DFT results

Q: What does r²SCAN give for Li2CdGeO4 in I-42m?
A: The volume is 11.4 Å³/atom.
Experimentally, Li2CdGeO4 (Pmn21) has a volume of 11.65 Å³/atom (diffraction).

Task: estimate the r²SCAN result for K2CeF6 in P-62m.
Answer: volume 15.2 Å³/atom

Task: estimate the an optimally tuned hybrid (PBE-based, with a spin-orbit correction) result for YI3 in R-3.
Answer: calculated excess of the least direct gap over the band gap, by the optimally tuned hybrid 0.40 eV

Task: estimate the r²SCAN result for La2(CN2)F4 in R-3m.
Answer: net magnetic moment 0.00 μB/atom